compound & space group & case & observed & theory & result \\
\hline
RuSe$_2$ & Pa-3, no. 205 & at the r²SCAN equilibrium geometry & - & G0W0 from r2SCAN, plus r2SCAN's shift by spin-orbit coupling & theoretical least direct gap 0.93 eV \\
TcWTe$_4$ & P1, no. 1 & - & - & HSE06 & theoretical least direct gap 0.31 eV; theoretical band gap with spin-orbit coupling 0.06 eV; theoretical least direct gap with spin-orbit coupling 0.29 eV \\
PdCo$_2$Na$_3$O$_6$ & C2, no. 5 & - & - & HSE06 & theoretical least direct gap 2.52 eV \\
SnAg$_2$Te$_2$Se & Cmc2$_1$, no. 36 & - & - & GW (G0W0 from HSE06) & theoretical least direct gap 0.77 eV \\
CuLuO$_2$ & P6$_3$/mmc, no. 194 & - & - & GW (G0W0 from r2SCAN) & theoretical least direct gap 4.31 eV; quasiparticle weight at valence top 0.69; quasiparticle weight at conduction bottom 0.76; theoretical band gap with spin-orbit coupling 4.02 eV; theoretical least direct gap with spin-orbit coupling 4.27 eV \\
ZrIrBi & F-43m & - & - & GW (G0W0 from r2SCAN) & theoretical least direct gap 0.67 eV; theoretical band gap with spin-orbit coupling 0.54 eV; theoretical least direct gap with spin-orbit coupling 0.54 eV \\
HgAg$_2$GeTeSe$_3$ & Cm, no. 8 & - & - & GW (G0W0 from HSE06) & theoretical least direct gap 0.59 eV \\
Hg3KRb2F12 & P-1 & - & - & HSE06 & theoretical least direct gap 1.81 eV; theoretical band gap with spin-orbit coupling 1.44 eV \\
Ag$_4$SeF$_2$ & Fdd2, no. 43 & - & - & GW (G0W0 from HSE06) & theoretical least direct gap 0.91 eV; quasiparticle weight at valence top 0.75; quasiparticle weight at conduction bottom 0.77 \\
La6IrBr10 & P-1 & - & - & HSE06 & theoretical least direct gap 0.67 eV; theoretical band gap with spin-orbit coupling 0.54 eV \\
PdMnF$_6$ & R-3, no. 148 & - & - & HSE06 & theoretical least direct gap 3.35 eV \\
CuAsP & P2$_1$/c, no. 14 & - & - & GW (G0W0 from r2SCAN) & theoretical least direct gap 1.33 eV; theoretical band gap with spin-orbit coupling 1.17 eV; theoretical least direct gap with spin-orbit coupling 1.33 eV \\
AlCs$_6$S$_4$ & P6$_3$mc, no. 186 & - & - & HSE06 & theoretical least direct gap 1.05 eV \\
HfCu$_2$Ba$_2$Se$_5$ & C2/m, no. 12 & - & - & GW (G0W0 from HSE06) & theoretical least direct gap 1.36 eV; theoretical band gap with spin-orbit coupling 1.09 eV; theoretical least direct gap with spin-orbit coupling 1.33 eV \\
GaCoMnTa & F-43m, no. 216 & - & - & GW (G0W0 from HSE06) & theoretical least direct gap 0.79 eV; quasiparticle weight at valence top 0.75; theoretical band gap with spin-orbit coupling 0.62 eV; theoretical least direct gap with spin-orbit coupling 0.74 eV \\
BiSbTeSe$_2$ & R3m, no. 160 & - & BiSbTeSe2 (alloy, R-3m): band gap = 0.16 eV (300 K, onset of infrared transmittance) & PBE0 & theoretical least direct gap 1.54 eV \\
LaAsO3 & P21/m & - & - & GW (G0W0 from r2SCAN) & theoretical least direct gap 4.67 eV; theoretical band gap with spin-orbit coupling 4.67 eV; theoretical least direct gap with spin-orbit coupling 4.67 eV \\
ordered Hg$_{0.25}$Cd$_{0.75}$O & Pmn2$_1$, no. 31 & - & - & GW (G0W0 from HSE06) & theoretical least direct gap 1.05 eV \\
3R β-CuSCN & R3m, no. 160 & - & band gap = 3.6 eV (beta, hexagonal (rhombohedral), powder, UV-visible absorption); CuSCN (rhombohedral beta-CuSCN, R3m): smallest direct gap = 3.84 eV (film, UV-vis absorption) & GW (G0W0 from r2SCAN) & theoretical least direct gap 4.06 eV; theoretical band gap with spin-orbit coupling 3.88 eV; theoretical least direct gap with spin-orbit coupling 4.04 eV \\
chalcopyrite InAgTe$_2$ & - & - & smallest direct gap = 1.12 eV (300 K, absorption), band gap = 0.96 eV & GW (G0W0 from r2SCAN) & theoretical least direct gap 1.11 eV; theoretical band gap with spin-orbit coupling 0.93 eV; theoretical least direct gap with spin-orbit coupling 0.93 eV \\
Mn3In2O8 & P-1 & - & - & HSE06 & theoretical least direct gap 0.26 eV \\
MoSr$_3$NaO$_6$ & C2/c, no. 15 & - & - & HSE06 & theoretical least direct gap 1.62 eV \\
hexagonal La2O2S & P-3m1 & on the r2SCAN structure & - & G0W0 from PBE & theoretical least direct gap 4.74 eV \\
RhBiTeO$_6$ & P-31c, no. 163 & - & - & GW (G0W0 from r2SCAN) & theoretical least direct gap 2.63 eV; theoretical band gap with spin-orbit coupling 2.36 eV; theoretical least direct gap with spin-orbit coupling 2.43 eV \\
Ti$_3$Na$_2$O$_7$ & P2$_1$/m, no. 11 & at the r²SCAN equilibrium geometry & optical gap = 3.7 eV (pristine, undoped, UV-vis diffuse reflectance) & G0W0 from PBE & theoretical least direct gap 5.10 eV \\
CuNb3O8 & P21/c & on the r2SCAN structure & smallest direct gap = 1.45 eV (powder, optical absorption edge) & G0W0 from r2SCAN, plus r2SCAN's shift by spin-orbit coupling & theoretical least direct gap 1.27 eV \\
Cu2HgGeTeS3 & Cm & - & - & GW (G0W0 from HSE06) & theoretical least direct gap 1.05 eV; theoretical band gap with spin-orbit coupling 1.03 eV; theoretical least direct gap with spin-orbit coupling 1.03 eV \\
InCdAgSe$_3$ & Cm, no. 8 & - & - & GW (G0W0 from HSE06) & theoretical least direct gap 1.17 eV; theoretical band gap with spin-orbit coupling 1.15 eV; theoretical least direct gap with spin-orbit coupling 1.15 eV \\
GaCuCl$_4$ & P-42c, no. 112 & - & - & GW (G0W0 from r2SCAN) & theoretical least direct gap 4.56 eV; theoretical band gap with spin-orbit coupling 4.48 eV; theoretical least direct gap with spin-orbit coupling 4.50 eV \\
NaBa2Cu3S5 & C2/m & on the r2SCAN structure & - & G0W0 from HSE06 & theoretical least direct gap 2.82 eV \\
Ce$_2$Ba$_2$O$_5$ & C2/m, no. 12 & - & - & HSE06 & theoretical least direct gap 2.18 eV \\
PtAs2 & Pa-3 & on the r2SCAN structure & - & G0W0 from r2SCAN & theoretical least direct gap 1.23 eV \\